At the DFT-HSE06 level, BeHg3TeS3 (space group R3m) shows a calculated E_gap of 1.2 eV.

According to DFT-r2SCAN, W2ZnS4 (space group Fd-3m) has a calculated E_gap of 0.0 eV.

At the evGW0@r2SCAN level, α-V2O5 (space group Pmmn) (+1.5% uniaxial strain along [010]) shows a calculated E_gap of 4.0 eV. Experiment gives unstrained V2O5 (orthorhombic Pmmn) an optical gap of 2.11 eV (powder, 300 K, UV-vis diffuse reflectance).

At the B1WC level, As1 F3 O4 Sn3 (space group R3) shows a calculated E_gap of 4.7 eV.

At the DFT-r2SCAN level, Cu2In4SbAsTe4 (space group C222) (remark: doubtful: the gap is so narrow that the bands may be crossed or inverted) shows a calculated E_gap of 0.1 eV.

According to HSE12, In1 Sr5 (space group R32) has a calculated E_gap of 0.0 eV.

At the BLYP level, Ag2 Mg1 S1 Se3 Sn1 (space group Cm) shows a calculated E_gap of 0.0 eV.

According to DFT-HSE06, GaAlB2Sb4 (space group Amm2) has a calculated E_gap of 0.6 eV.

At the TASK level, Br1 Hf1 I5 Na2 (space group I4mm) shows a calculated E_gap of 3.0 eV.

At the DFT-r2SCAN level, Al5N3As2 (space group R3m) (on the lattice of Ga5N3As2) shows a calculated E_gap of 0.0 eV.

According to DFT (LDA), MgAl2O4 (space group Cmcm) (+1.5% uniaxial strain along [100]) has a calculated E_gap of 5.1 eV.

At the rVV10 level, Bi1 Cl6 Tl1 (space group P312) (with the lattice vectors of InBiCl6) shows a calculated E_gap of 1.4 eV.

According to DFT-HSE06, B1 P1 Si2 (space group I-42d) (+2.4% [100] uniaxial strain) has a calculated E_gap of 0.9 eV.

According to DFT-HSE06, BaSrTe2 (space group P4/mmm) (at 1 GPa) has a calculated E_gap of 2.3 eV.

According to DFT-HSE06, Ba1 O2 Zn1 (space group R-3m) has a calculated E_gap of 3.9 eV.

According to B3PW91, Ba1 K2 O2 (space group P-3m1) has a calculated E_gap of 3.8 eV.

According to DFT-HSE06, WPtCd (space group P4/nmm) (-3% biaxial strain in the (001) plane) has a calculated E_gap of 0.0 eV.

At the HSE06+D3 level, Bi1 Br1 Se1 (space group P21/m) (+2.25% [010]/[100] shear strain) shows a calculated E_gap of 1.9 eV. Measurements on unstrained Bi1 Br1 Se1 (Pnma) find an optical gap of 1.5 eV (light polarised E parallel to c).

At the PBEsol+DMFT level, LaYPd2 (space group P4/mmm) (on the lattice of LaYAg2) shows a calculated E_gap of 0.0 eV.

According to DFT-r2SCAN, Al1 Co4 Ge1 In2 (space group Pmmm) (+1.5% (001) biaxial strain) has a calculated E_gap of 0.0 eV.

At the PBEsol+D3 level, Ba1 F6 Ge1 (space group R-3m) shows a calculated E_gap of 5.8 eV.

According to DFT-HSE06, Ba1 In4 La1 (space group P6/mmm) (remark: doubtful: it relaxed to a cell whose proportions differ from the given one's by over 8%) has a calculated E_gap of 0.0 eV.

At the LDA (VWN) level, CsCl-type RhAl (-2% [110] uniaxial strain) shows a calculated E_gap of 0.0 eV.

According to DFT-HSE06, ordered In0.8Al0.2Sb (space group I-4m2) (+0.75% [110]/[001] shear strain) has a calculated E_gap of 0.6 eV.

According to HISS, Cu2 Pt1 Rh1 (space group Cmmm) (with the lattice vectors of PtAgCu2) has a calculated E_gap of 0.0 eV.

According to DFT (LDA), MoPd3 (space group R-3m) (+2.25% shear strain between [1-100] and [11-20]) has a calculated E_gap of 0.0 eV.

At the BLYP level, Al3 Hf2 Nb2 (space group P6/mmm) (with the lattice vectors of Hf2Zr2Al3) shows a calculated E_gap of 0.0 eV.

According to DFT-HSE06, ZrGa2Ge (space group P4/mmm) has a calculated E_gap of 0.0 eV.

According to DFT-HSE06, Ba1 O6 Sb2 (space group Pbam) has a calculated E_gap of 2.6 eV.

At the GW (G0W0@HSE06) level, Al2 Cd1 Te4 (space group P-42m) (with the lattice vectors of ZnAl2Te4) shows a calculated E_gap of 2.5 eV.

According to DFT-HSE06, Ga1 In1 O4 Zn1 (space group R3m) (+1.5% [1-100] uniaxial strain) has a calculated E_gap of 3.0 eV. Experimentally, unstrained Ga1 In1 O4 Zn1 (R-3m) has a band gap of 3.5 eV (single crystal).

According to DFT-HSE06, ordered Cs0.5Rb0.5In0.5Ga0.5O2 (space group I-4) (external pressure of 9 GPa) has a calculated E_gap of 4.2 eV.